| compound | symmetry | experimental value | method | result |
|---|---|---|---|---|
| BaIn2 | Imma | - | DFT-r2SCAN | r2SCAN plasma frequency 2.19 eV; r2SCAN resistivity of a square wire of width 8 nm at 300 K 69.0 micro-ohm cm; Ziman resistivity ρ_e-ph at T = 77 K (r²SCAN) 9.37 micro-ohm cm; phonon-limited (1/ρ)(dρ/dT) at T = 300 K from r2SCAN 0.34 % per K; electron transport lifetime τ_tr at 300 K (Drude model, r2SCAN) 23.1 fs; maximum-to-minimum directional resistivity ratio from the r²SCAN functional 2.26 |
| Li3IrPd2 | P-6m2 | - | DFT-r2SCAN | r2SCAN plasma frequency 6.36 eV; Ziman resistivity ρ_e-ph at T = 77 K (r²SCAN) 1.06 micro-ohm cm; electron transport lifetime τ_tr at 300 K (Drude model, r2SCAN) 20.8 fs; ratio of the largest to the smallest principal resistivity 35.94; smallest principal value of the phonon-limited resistivity tensor at 300 K 3.94 micro-ohm cm |
| Sn4As3 | R-3m | - | DFT-r2SCAN | r2SCAN plasma frequency 4.96 eV; r2SCAN resistivity of a square wire of width 8 nm at 300 K 37.2 micro-ohm cm; Ziman resistivity ρ_e-ph at T = 77 K (r²SCAN) 4.63 micro-ohm cm; phonon-limited (1/ρ)(dρ/dT) at T = 300 K from r2SCAN 0.349 % per K; electron transport lifetime τ_tr at 300 K (Drude model, r2SCAN) 8.2 fs; ratio of the largest to the smallest principal resistivity 2.05 |
| Ta2AuC | P63/mmc | - | DFT-r2SCAN | r2SCAN plasma frequency 5.49 eV; r2SCAN resistivity of a square wire of width 8 nm at 300 K 28.8 micro-ohm cm; Ziman resistivity ρ_e-ph at T = 77 K (r²SCAN) 3.39 micro-ohm cm; phonon-limited temperature coefficient of resistivity α (300 K) 0.38 % per K; electron transport lifetime τ_tr at 300 K (Drude model, r2SCAN) 8.2 fs; maximum-to-minimum directional resistivity ratio from the r²SCAN functional 1.2 |
| YRu2P2 | I4/mmm | - | DFT-r2SCAN | r2SCAN plasma frequency 4.33 eV; r2SCAN resistivity of a square wire of width 8 nm at 300 K 22.5 micro-ohm cm; Ziman resistivity ρ_e-ph at T = 77 K (r²SCAN) 2.55 micro-ohm cm; phonon-limited (1/ρ)(dρ/dT) at T = 300 K from r2SCAN 0.39 % per K; Drude scattering time τ at 300 K 12.3 fs; maximum-to-minimum directional resistivity ratio from the r²SCAN functional 2.39 |
| Li3Y3PbBi2 | P-6m2 | - | DFT-r2SCAN | r2SCAN plasma frequency 2.07 eV; r2SCAN resistivity of a square wire of width 8 nm at 300 K 89.0 micro-ohm cm; Ziman resistivity ρ_e-ph at T = 77 K (r²SCAN) 11.38 micro-ohm cm; phonon-limited temperature coefficient of resistivity α (300 K) 0.36 % per K; electron transport lifetime τ_tr at 300 K (Drude model, r2SCAN) 18.9 fs; maximum-to-minimum directional resistivity ratio from the r²SCAN functional 2.43 |
| antiperovskite Sc3InN | Pm-3m | - | DFT-r2SCAN | r2SCAN plasma frequency 2.97 eV; r2SCAN resistivity of a square wire of width 8 nm at 300 K 49.3 micro-ohm cm; Ziman resistivity ρ_e-ph at T = 77 K (r²SCAN) 1.61 micro-ohm cm; phonon-limited (1/ρ)(dρ/dT) at T = 300 K from r2SCAN 0.42 % per K; Drude scattering time τ at 300 K 25.8 fs; maximum-to-minimum directional resistivity ratio from the r²SCAN functional 1 |
| CaAg3O4 | Pm-3n | - | DFT-r2SCAN | r2SCAN plasma frequency 2.99 eV; r2SCAN resistivity of a square wire of width 8 nm at 300 K 78.1 micro-ohm cm; Ziman resistivity ρ_e-ph at T = 77 K (r²SCAN) 6.60 micro-ohm cm; phonon-limited (1/ρ)(dρ/dT) at T = 300 K from r2SCAN 0.417 % per K; electron transport lifetime τ_tr at 300 K (Drude model, r2SCAN) 9.5 fs; maximum-to-minimum directional resistivity ratio from the r²SCAN functional 1 |
| NiPtInSb | P3m1 | - | DFT-r2SCAN | r2SCAN plasma frequency 5.66 eV; r2SCAN resistivity of a square wire of width 8 nm at 300 K 14.8 micro-ohm cm; Ziman resistivity ρ_e-ph at T = 77 K (r²SCAN) 1.96 micro-ohm cm; phonon-limited (1/ρ)(dρ/dT) at T = 300 K from r2SCAN 0.351 % per K; electron transport lifetime τ_tr at 300 K (Drude model, r2SCAN) 14.6 fs; ratio of the largest to the smallest principal resistivity 6.71 |
| K2AuH2 | I4/mmm | - | DFT-r2SCAN | r2SCAN plasma frequency 2.76 eV; r2SCAN resistivity of a square wire of width 8 nm at 300 K 73.0 micro-ohm cm; Ziman resistivity ρ_e-ph at T = 77 K (r²SCAN) 10.64 micro-ohm cm; phonon-limited (1/ρ)(dρ/dT) at T = 300 K from r2SCAN 0.38 % per K; electron transport lifetime τ_tr at 300 K (Drude model, r2SCAN) 11.6 fs; ratio of the largest to the smallest principal resistivity 3.32 |
| CaBeSi | P-6m2 | - | DFT-r2SCAN | r2SCAN plasma frequency 3.39 eV; r2SCAN resistivity of a square wire of width 8 nm at 300 K 49.0 micro-ohm cm; Ziman resistivity ρ_e-ph at T = 77 K (r²SCAN) 3.05 micro-ohm cm; phonon-limited (1/ρ)(dρ/dT) at T = 300 K from r2SCAN 0.43 % per K; electron transport lifetime τ_tr at 300 K (Drude model, r2SCAN) 12.4 fs; maximum-to-minimum directional resistivity ratio from the r²SCAN functional 1.77 |
| Sc6OsBi2 | P-62m | - | DFT-r2SCAN | r2SCAN plasma frequency 1.95 eV; r2SCAN resistivity of a square wire of width 8 nm at 300 K 258.9 micro-ohm cm; electron-phonon resistivity at 77 K in the Ziman approximation 54.98 micro-ohm cm; phonon-limited (1/ρ)(dρ/dT) at T = 300 K from r2SCAN 0.349 % per K; electron transport lifetime τ_tr at 300 K (Drude model, r2SCAN) 4.7 fs; maximum-to-minimum directional resistivity ratio from the r²SCAN functional 1.28 |
| BaOs2P2 | I4/mmm | - | DFT-r2SCAN | r2SCAN plasma frequency 3.31 eV; r2SCAN resistivity of a square wire of width 8 nm at 300 K 43.0 micro-ohm cm; Ziman resistivity ρ_e-ph at T = 77 K (r²SCAN) 4.95 micro-ohm cm; phonon-limited (1/ρ)(dρ/dT) at T = 300 K from r2SCAN 0.37 % per K; electron transport lifetime τ_tr at 300 K (Drude model, r2SCAN) 15.4 fs; maximum-to-minimum directional resistivity ratio from the r²SCAN functional 2.67 |
| ThPtAl | P-62m | - | DFT-r2SCAN | r2SCAN plasma frequency 2.72 eV; r2SCAN resistivity of a square wire of width 8 nm at 300 K 47.1 micro-ohm cm; Ziman resistivity ρ_e-ph at T = 77 K (r²SCAN) 7.81 micro-ohm cm; phonon-limited (1/ρ)(dρ/dT) at T = 300 K from r2SCAN 0.35 % per K; electron transport lifetime τ_tr at 300 K (Drude model, r2SCAN) 17.3 fs; maximum-to-minimum directional resistivity ratio from the r²SCAN functional 1.89 |
| Ta2WOs | Fm-3m | - | DFT-r2SCAN | r2SCAN plasma frequency 3.78 eV; r2SCAN resistivity of a square wire of width 8 nm at 300 K 34.4 micro-ohm cm; Ziman resistivity ρ_e-ph at T = 77 K (r²SCAN) 1.22 micro-ohm cm; phonon-limited (1/ρ)(dρ/dT) at T = 300 K from r2SCAN 0.366 % per K; electron transport lifetime τ_tr at 300 K (Drude model, r2SCAN) 39.6 fs; maximum-to-minimum directional resistivity ratio from the r²SCAN functional 1 |
| MgRh4Al3 | P4/mmm | - | DFT-r2SCAN | r2SCAN plasma frequency 4.90 eV; r2SCAN resistivity of a square wire of width 8 nm at 300 K 23.9 micro-ohm cm; Ziman resistivity ρ_e-ph at T = 77 K (r²SCAN) 0.31 micro-ohm cm; electron transport lifetime τ_tr at 300 K (Drude model, r2SCAN) 71.2 fs; maximum-to-minimum directional resistivity ratio from the r²SCAN functional 1.06; phonon-limited resistivity at 300 K along the most conductive direction (r2SCAN) 2.76 micro-ohm cm |
| delta-yttrium dihydride | Fm-3m | YH2 (Fm-3m): plasma energy 4.45 eV (film, ellipsometry) | DFT-r2SCAN | r2SCAN plasma frequency 4.75 eV; r2SCAN resistivity of a square wire of width 8 nm at 300 K 26.8 micro-ohm cm; Ziman resistivity ρ_e-ph at T = 77 K (r²SCAN) 2.08 micro-ohm cm; phonon-limited (1/ρ)(dρ/dT) at T = 300 K from r2SCAN 0.41 % per K; Drude scattering time τ at 300 K 13.6 fs; maximum-to-minimum directional resistivity ratio from the r²SCAN functional 1 |